Computed values

compound & symmetry & functional & result & experimental value \\
\hline
orthorhombic AlCaPt & Pnma, No. 62 & DFT-r2SCAN & net magnetization 0.00 μB/atom & - \\
Na2CN2 & C2/m & r²SCAN+rVV10 & ρ$_{calc}$ 2.27 g/cm3; formation energy ΔE$_{cp}$ relative to the most competing phases -164 meV atom⁻¹; cohesive energy per atom 4.52 eV atom⁻¹ & - \\
Au4GaSn3Sb & R3m & r²SCAN+rVV10 & net magnetization 0.00 μB/atom & - \\
rhombohedral H$_3$HfTi & R3m, No. 160 & DFT-r2SCAN & maximum zone-center phonon frequency without the nonanalytic correction 1366 cm-1; frequency of the lowest-lying optical mode 128 cm-1; H vibrational wavenumber (in phase with its own images) 1207 cm-1 & - \\
chalcopyrite As$_2$GeZn & - & DFT-HSE06 & average volume per atom 22.8 Å³/atom & volume = 22.40 Å³/atom (diffraction) \\
skutterudite LaP$_{12}$Ru$_4$ & - & PBEsol, quasi-harmonic to first order & average linear thermal expansion coefficient at 300 K (PBEsol) 6.3 ppm/°C; PBEsol mean coefficient of linear thermal expansion (CLTE) between 300 and 1000 K 7.2 ppm/°C; mode-averaged Grüneisen parameter at 300 K calculated with the PBEsol functional 1.43; isochoric thermal pressure coefficient at 300 K calculated with the PBEsol functional 3.30 MPa/K & - \\
rhombohedral Be$_3$Cu$_2$Ni$_7$Si$_2$ & R$\bar{3}$m, No. 166 & DFT-r2SCAN & net magnetization 0.00 μB/atom & - \\
Bi2Sn2Se5 & C2/m & r²SCAN+rVV10 & frequency of the lowest-lying optical mode 40 cm-1; highest optical phonon frequency for q → 0 including the nonanalytic term 166 cm-1 & - \\
Ag2O3 & Fdd2 & DFT-r2SCAN & net magnetization 0.00 μB/atom & - \\
cubic F$_4$O$_4$Zr$_3$ & P$\bar{4}$3m, No. 215 & DFT-HSE06 & computed minimum direct energy gap 5.76 eV & - \\
orthorhombic Ba$_2$Br$_2$O & Ibam, No. 72 & DFT-r2SCAN & formation enthalpy -2.73 eV atom⁻¹ & - \\
monoclinic Cs$_2$LiPS$_4$ & C2, No. 5 & DFT-r2SCAN & formation enthalpy -1.20 eV atom⁻¹ & - \\